Simulation summary

Zr3Si3N8 [#174], -1.6% biaxial strain in the (0001) plane; HSE06@PBE; calculated band gap Eg 3.2 eV
CdGePAs [#160]; DFT-LDA; average DOS within approximately ±0.2 eV of the Fermi level 0.353 states/eV per atom
In4PAs3 [#160]; DFT (PBE); V/N 29 Å3/atom
Ge2SbGaTe5 [#156]; rev-vdW-DF2; average DOS within approximately ±0.2 eV of the Fermi level 0.300 states/eV per atom
VTaTe8 [#89]; SCAN; average DOS within approximately ±0.2 eV of the Fermi level 0.222 states/eV per atom; spin polarisation in the vicinity of the Fermi level -22.00 %; largest local magnetic moment (spin contribution) 1.520 Bohr magnetons
PbSi7C8 [#160]; DFT (PBE) (remark: doubtful: it includes the strain energy of another functional's geometry); ΔHf 0.1 eV/atom
Pb4HgCo [#97]; revTPSS; average DOS within approximately ±0.2 eV of the Fermi level 0.711 states/eV per atom; spin polarisation in the vicinity of the Fermi level -40.89 %; largest local magnetic moment (spin contribution) 1.497 Bohr magnetons
SnGe3S4 [#6], +1% uniaxial strain along [100]; DFT (PBEsol); largest Ge–ligand distance in the first coordination shell 3.024 Å; average Poisson strain -0.235 %
titanium disulphide (TiS2) [#164]; PBE+D3(BJ); c13 11.92 GPa; c33 59.46 GPa; c44 21.01 GPa; Voigt-Reuss-Hill Poisson ratio ν_VRH 0.193
InSrRbP2 [#115]; DFT (PBE) (remark: doubtful); harmonic mean of the directional hole effective masses 5.834 m₀
Ru7Ni3 [Amm2]; PET-OMat-S (machine-learned potential); compression modulus 262 GPa
SnGeSi4N8 [#6], +1.2% uniaxial strain along [100]; PET-OMAD-S (machine-learned potential); V/N 12 Å3/atom
PbSiSb2 [#160], at 4 GPa; DFT-LDA (remark: doubtful: the k-mesh, or the interpolation on it, may be too coarse); average DOS within approximately ±0.2 eV of the Fermi level 0.374 states/eV per atom
MoC2 [#194]; r2SCAN meta-GGA; V/N 9 Å3/atom
Ru2CoSi6 [#164]; PET-OMat-S (machine-learned potential); lowest zone-center optical phonon frequency (negative if imaginary) 94.14 cm^-1
Ga5AlN6 [Cm]; revPBE+D3(BJ); calculated band gap Eg 2.1 eV
Hf2CaBaO6 [#123]; DFT (PBE); average electron effective mass 0.47 m₀
SnGeS2 [#6]; rVV10; calculated band gap Eg 0.9 eV
GaAl5N6 [#157], -1.5% uniaxial strain along [0001]; DFT (PBEsol) (remark: without LO-TO splitting); highest optical phonon frequency at Γ 730 cm^-1
frankdicksonite (barium difluoride), -3% biaxial strain in the (110) plane; MACE-MPA-0 (machine-learned potential); E(ε) − E(0) 10.63 meV per atom; ⟨σ∥⟩ (tension positive) -2.778 GPa
sodium yttrium sulfide (NaYS2) [#166]; DFT (PBEsol); V/N 22 Å3/atom [experiment: volume = 22.49 Å³/atom (302 K, diffraction)]
PbCaTe2 [#123], +1.6% biaxial strain in the (001) plane; DFT (PBE) (remark: doubtful); ε∞ (isotropic average) 15.09
SnCuNi2 [#38], +2.25% shear strain between [010] and [001]; DFT-LDA; average DOS within approximately ±0.2 eV of the Fermi level 0.623 states/eV per atom
marinite FeLi2S2O8; PBE+U; total magnetic moment per atom 0.0 μB per atom